Calculated properties

* Ca2Bi [I4/mmm, #139], element: F: the filling of voids (a learned potential's choice of filling) number of F atoms inserted per formula unit 1
* MgAl2S4 [P-42c]: DFT (r2SCAN) density 1.69 g/cm3, cohesive energy (E_coh) 4.24 eV atom⁻¹
* ilmenite-type TiSnO3 [R-3, #148]: r2SCANh formation energy -2.56 eV atom⁻¹
* Cs2TlBF6 [Fm-3m, #225]: hybrid DFT (HSE06) computed band-gap energy 6.50 eV
* CsAuTe [Pmma, #51]: r2SCAN+rVV10 V/N 38.9 Å³ per atom; vs expt.: volume 39.55 Å³/atom (diffraction)
* CuCr2Te4 [Fd-3m]: r2SCAN+rVV10 formation energy -0.39 eV atom⁻¹
* FeSbO4 [I4_1md, #109]: PBE0 formation energy -1.57 eV atom⁻¹
* KNa5O3 [I-4m2, #119]: DFT (r2SCAN) magnetization M 0.00 μB/atom